Computed values

According to PET-OMat-S (machine-learned potential), the Ni-Ag-Ir compound NiAgIr2 in P4/mmm (remark: without LO-TO splitting) has a maximum zone-center phonon frequency (no LO-TO splitting) of 224 cm^-1.
At the PBE+D4 level, zinc-blende CdTe in F-43m shows a mh* (harmonic average over directions) of 0.151 mₑ. When CdTe (F-43m) is measured, the hole mass is 0.66 m_e (zincblende).
At the PBEsol level, rutile SnO2 in P42/mnm (biaxially strained by -3% in the (001) plane, cell otherwise fixed) (remark: without LO-TO splitting) shows a maximum zone-center phonon frequency (no LO-TO splitting) of 814 cm^-1. When unstrained SnO2 (rutile (cassiterite), P42/mnm) is measured, the highest zone-centre phonon is 773 cm⁻¹ (Raman).
At the PBE+rVV10L level, Ta2Nb3 in R-3m shows a DOS near EF (about ±0.2 eV) of 1.327 states/eV per atom.